* hafnium(IV) carbide (HfC) [I4/mmm, No. 139], C-site O (O$_{\mathrm{C}}$), under +0.5% of biaxial strain in the (001) plane, 1 in 16: PBEsol cell parameter a 3.272 Å, c 4.591 Å, average distance from the dopant site to its 6 nearest neighbors 2.355 Å, lattice volume change on a per-atom basis -0.116 %
* ilmenite-type zinc metagermanate: PBEsol cell parameter a 4.982 Å, c 13.83 Å, volumetric mass density 6.235 g cm⁻³, mean nearest-neighbor separation 1.903 Å, smallest interatomic separation 1.881 Å [measured: a = 4.957, c = 13.86 Å (ilmenite type, high-pressure phase)]
* intermetallic KBi$_{2}$ [I4$_{1}$/amd, No. 141], K-site Sr (Sr$_{\mathrm{K}}$), under +3.6% of biaxial strain in the (001) plane, 1 in 8: PBEsol cell parameter a 6.922 Å, c 9.001 Å, average distance from the dopant site to its 16 nearest neighbors 3.977 Å, lattice volume change on a per-atom basis -0.957 %
* Ge2 Si1 Sn1 [Pm, No. 6], Si-site Co (Co$_{\mathrm{Si}}$) (site 1 of 3), 1 in 6: PBE cell parameter a 7.197 Å, length of lattice vector b 4.153 Å, c 10.19 Å, average distance from the dopant site to its 4 nearest neighbors 2.294 Å, lattice volume change on a per-atom basis -1.722 %
* AlP [Imm2], As substituting for P, under -1% of biaxial strain in the (110) plane, 1 in 16: PBEsol cell parameter a 3.830 Å, length of lattice vector b 3.918 Å, c 5.416 Å, average distance from the dopant site to its 4 nearest neighbors 2.425 Å, lattice volume change on a per-atom basis 0.393 %
* L11 CoPt [R-3m, No. 166]: PBEsol cell parameter a 2.664 Å, c 12.74 Å, volumetric mass density 16.16 g cm⁻³, mean nearest-neighbor separation 2.622 Å, smallest interatomic separation 2.622 Å [measured: CoPt (P4/mmm): density 15.5 g/cm³ (equiatomic permanent-magnet alloy)]
* ThReB$_{4}$ (thorium rhenium boride) [Cmmm, No. 65]: r²SCAN cell parameter a 7.479 Å, length of lattice vector b 9.571 Å, c 3.738 Å, volumetric mass density 11.45 g cm⁻³, mean nearest-neighbor separation 2.029 Å, smallest interatomic separation 1.703 Å
* HfVS$_{4}$ (hafnium vanadium sulfide) [P-3m1, No. 164], vanadium-site Cr (Cr$_{\mathrm{V}}$), 1 in 4: rev-vdW-DF2 cell parameter a 3.465 Å, c 11.28 Å, average distance from the dopant site to its 6 nearest neighbors 2.398 Å, lattice volume change on a per-atom basis -0.044 %
* niobium(II) oxide (NbO) [Pm-3m, No. 221]: PBEsol cell parameter a 4.192 Å, volumetric mass density 7.364 g cm⁻³, mean nearest-neighbor separation 2.096 Å, average nearest-neighbor distance around Nb (CN = 4) 2.096 Å [measured: a = 4.211 Å (cubic), density 7.3 g/cm³ (cubic, theoretical density)]
* Pt3Sn [Cmmm], under -1.5% of biaxial strain in the (110) plane: PBEsol cell parameter a 5.581 Å, length of lattice vector b 5.771 Å, c 3.946 Å
* PdSe2 [Pa-3], Cu substituting for Pd, 1 in 8: PBEsol cell parameter a 6.140 Å, average distance from the dopant site to its 6 nearest neighbors 2.549 Å, lattice volume change on a per-atom basis -0.621 %
* wurtzite GaAs [P63mc], Pb substituting for Ga, 1 in 24: LDA cell parameter a 3.977 Å, c 6.544 Å, average distance from the dopant site to its 4 nearest neighbors 2.690 Å, lattice volume change on a per-atom basis 2.114 %
* Mg2InSn [Cmmm], Pb substituting for Mg, 25% Pb: PBE cell parameter a 6.714 Å, length of lattice vector b 9.118 Å, c 3.363 Å, average distance from the dopant site to its 12 nearest neighbors 3.315 Å, lattice volume change on a per-atom basis 7.596 %
* LaSbTe [P4/nmm]: r²SCAN cell parameter a 4.413 Å, c 9.742 Å [measured: a = 4.399, c = 9.566 Å (single crystal, 273 K, single-crystal X-ray diffraction)]
* intermetallic AlCu [C2/m, No. 12]: r²SCAN cell parameter a 8.429 Å, length of lattice vector b 3.644 Å, c 7.658 Å, volumetric mass density 5.697 g cm⁻³, mean nearest-neighbor separation 2.574 Å, cell angle beta (conventional cell) 116.2 ° [measured: AlCu (η, C2/m): density 5.31 g/cm³]
* KNiFeAs$_{2}$ (potassium nickel iron arsenide) [I-4m2, No. 119]: PBE cell parameter a 3.803 Å, c 13.84 Å, volumetric mass density 5.035 g cm⁻³, mean nearest-neighbor separation 2.551 Å, smallest interatomic separation 2.335 Å